Calculated properties

TiZnCu$_{2}$S$_{2}$Se$_{2}$ (Ama2, no. 40) / HSE06 / largest spin moment on one atom: 0.421 μB
C$_{10}$H$_{2}$CuF$_{12}$O$_{4}$ (P-1, no. 2), pressurized to 2 GPa / DD-r2SCANH / largest spin moment on one atom: 0.804 μB
ReCaF$_{6}$ (R-3m, no. 166) / PBEsol+SOC / largest spin moment on one atom: 2.363 μB / largest orbital moment on one atom, in size: 0.109 μB
MnK$_{2}$GeF$_{6}$ (R-3, no. 148), up-up-down spin configuration / AM05 / largest spin moment on one atom: 4.530 μB / energy relative to the parallel start: -4.019 meV per Mn atom
CuCa$_{2}$F$_{8}$ (C2/m, no. 12) / HSE12 / largest spin moment on one atom: 0.600 μB
Ge2MnSe4 (C2/m), spins up-up-down / r2SCAN+rVV10 / largest spin moment on one atom: 3.607 μB
C$_{14}$H$_{26}$NiO$_{6}$ (P-1, no. 2) / HSE06 / largest spin moment on one atom: 1.726 μB
GaCrV$_{2}$O$_{6}$ (R3, no. 146) / HSE12s / largest spin moment on one atom: 2.838 μB
trirutile nickel tantalate / PBEsol+U / largest spin moment on one atom: 1.695 μB; vs observed: ordered moment = 1.93 μB (for Ni, at 2 K, by neutron diffraction, on a powder)
neptunium tribromide (NpBr$_{3}$) (P6$_{3}$/m, no. 176), biaxially strained by +2.4% in the (0001) plane, cell otherwise fixed / r2SCAN / largest spin moment on one atom: 3.980 μB / energy relative to the unstrained cell: 5.682 meV/atom / mean in-plane stress, positive in tension: 1.274 GPa
RuPrBa$_{2}$O$_{6}$ (P4/mmm, no. 123), P4/mmm atomic arrangement with 67% mixed pairs / HSE12s / largest spin moment on one atom: 1.616 μB; vs observed: RuPrBa2O6 (P21/c): ordered moment = 2.2 μB (for Pr, give or take 0.1, at 7 K, by neutron diffraction)
CuLiCl$_{3}$ (Cmc2$_{1}$, no. 36) / HSE06+D3(BJ) / largest spin moment on one atom: 0.654 μB
CrTlF$_{6}$ (R-3, no. 148) / LDA+U / largest spin moment on one atom: 2.781 μB
cobalt metaborate (CoB$_{2}$O$_{4}$) (C2/c, no. 15), AFM ↑↑↓↓ / PBEsol+U / largest spin moment on one atom: 2.685 μB
KNiGaF6 (P312), spins parallel / LDA / largest spin moment on one atom: 1.624 μB
Ni$_{2}$NpGe$_{2}$ (P4/mmm, no. 123) / HSE12 / largest spin moment on one atom: 3.166 μB
VMgF$_{6}$ (P4/mmm, no. 123), P4/mmm atomic arrangement with 67% mixed pairs / PBEsol / largest spin moment on one atom: 0.939 μB / energy relative to the Fm-3m order: 32.64 meV/atom
TiHfFeLiO$_{6}$ (R3, no. 146) / HSE06 / largest spin moment on one atom: 4.138 μB
Co$_{2}$SbAsO$_{6}$ (Cmcm, no. 63) / r2SCAN / largest spin moment on one atom: 2.680 μB
C$_{14}$H$_{8}$Fe$_{2}$N$_{6}$O$_{4}$S$_{4}$ (P-1, no. 2) / SCAN / largest spin moment on one atom: 2.692 μB
VPbO$_{3}$ (P2$_{1}$/m, no. 11), magnetic ordering: ferromagnetic / PBEsol / largest spin moment on one atom: 0.750 μB
Mn2RhSe4 (C2/m), spins up-up-down / HSE06 / largest spin moment on one atom: 3.991 μB
Ba2CuOsO6 (I4/m), -3% biaxial strain in the (001) plane / HSE06 (remark: doubtful: the run may have ended in a false, metastable or unconverged electronic or spin state) / largest spin moment on one atom: 1.304 μB
C$_{20}$H$_{16}$Br$_{4}$FeS$_{8}$Se$_{8}$ (P-1, no. 2) / HSE06+D3(BJ) / largest spin moment on one atom: 4.027 μB
VTiHfSe$_{6}$ (Cm, no. 8), ε_[010] = +1.5%, uniaxial / HSE06+D3(BJ) / largest spin moment on one atom: 1.741 μB
Na₂MnSnO₄ (P2/m), ferromagnetic (010) sheets with alternating magnetization / PBEsol / largest spin moment on one atom: 4.361 μB / energy relative to the ferromagnetic start: -17.92 meV per Mn atom
AgMoCl$_{6}$ (R-3, no. 148), ε_[1-100] = +1%, uniaxial / HISS / largest spin moment on one atom: 0.806 μB
SnCr$_{2}$NiO$_{6}$ (R3, no. 146), (11-20) plane strained biaxially by +0.75% / r2SCAN / largest spin moment on one atom: 2.909 μB / energy relative to the unstrained cell: 1.090 meV/atom / mean in-plane stress, positive in tension: 2.542 GPa
NiGeF$_{4}$ (Pmn2$_{1}$, no. 31) / LDA / largest spin moment on one atom: 1.639 μB
SnV$_{2}$TiS$_{8}$ (P2/m, no. 10) / HSE06+D3(BJ) / largest spin moment on one atom: 1.050 μB
infinite-layer NiYO$_{2}$ / AM05+U (remark: doubtful) / largest spin moment on one atom: 0.000 μB
TiFe$_{3}$Bi$_{3}$SrO$_{12}$ (R3, no. 146) / HSE06 / largest spin moment on one atom: 4.168 μB